1. β-strontium cyanamide: PBE average volume per atom 17.5 Å³/atom [experiment: volume 17.12 Å³/atom (293 K, diffraction)]
2. SmPtSb [P63mc]: r2SCAN average volume per atom 23.6 Å³/atom
3. Ir2RhNi9 [C2/m, no. 12]: r2SCAN average volume per atom 11.6 Å³/atom
4. BaLi2GeS4 [I-42m, no. 121]: HSEsol computed minimum direct band gap 3.11 eV, mass density 3.35 g/cc, ΔE vs. competing phases -27 meV/atom [experiment: band gap 3.66 eV (tetragonal), density 3.303 g/cm³ (tetragonal, calculated from X-ray cell)]
5. Cs4AsI [P21/m, no. 11]: r2SCAN average volume per atom 51.8 Å³/atom
6. RbCrSe2 [R-3m]: r2SCAN mass density 4.94 g/cc, ΔE vs. competing phases -28 meV/atom, cohesive energy of the solid 3.41 eV/atom
7. Cd6Cs2O7 [P42/mnm, no. 136]: r2SCAN formation energy per atom -1.22 eV/atom
8. manganese antimony nitride (Mn3SbN) [P-4m2, no. 115]: r2SCAN net spin moment 0.00 μ_B/atom
9. Tm3Mg4Ag2 [P-62m]: PBE (remark: 4f levels left out) computed bandgap 0.00 eV
10. vanadium ferrite (Fe2VO4) [C2/m, no. 12]: HSE06 E_g (HSE06) 1.49 eV
11. RuKS2 [C2/c, no. 15]: r²SCAN+rVV10 net spin moment 0.00 μ_B/atom
12. Ir7Ta2B [C2/m, no. 12]: PBE computed bandgap 0.00 eV
13. strontium metasilicate (SrSiO3) [Cm, no. 8]: PBE formation energy per atom -2.97 eV/atom [experiment: SrSiO3 (C2/c): formation enthalpy -1633.9 kJ/mol, or -3.3868 eV/atom (298 K)]
14. ZnCuSr3P3 [R3, no. 146]: r²SCAN+rVV10 net spin moment 0.00 μ_B/atom
15. MoO2H [Pmn21, no. 31]: r2SCAN net spin moment 0.00 μ_B/atom
16. 2H-molybdenum ditelluride, start: r²SCAN: GW (G0W0@r²SCAN) computed bandgap 1.35 eV [experiment: band gap 1.0 eV (2H, bulk, indirect)]
17. IrSiP [Pmn21, no. 31]: r2SCAN average volume per atom 15.2 Å³/atom
18. FeRa3O5 [Ibam, no. 72]: r2SCAN max. atomic moment 2.83 μB, magnetization 0.00 T, energy of the lowest non-ferromagnetic order relative to the ferromagnetic state -2 meV per magnetic atom
19. ordered Ba0.5Sr0.5CeO3 [R3, no. 146]: r2SCAN incompressibility 93 GPa
20. CoMn [P4/mmm, no. 123]: PBE net spin moment 0.00 μ_B/atom
21. Fe3Sm4GeO12 [P-1, no. 2]: HSE06 formation energy per atom -2.70 eV/atom
22. IrNiHf2H2 [P-1, no. 2]: r2SCAN formation energy per atom -0.61 eV/atom
23. RbMnH3 [Pm-3m]: r²SCAN+rVV10 net spin moment 0.00 μ_B/atom
24. selenium(IV) oxide (SeO2) [Pbcm, no. 57]: r²SCAN+rVV10 net spin moment 0.00 μ_B/atom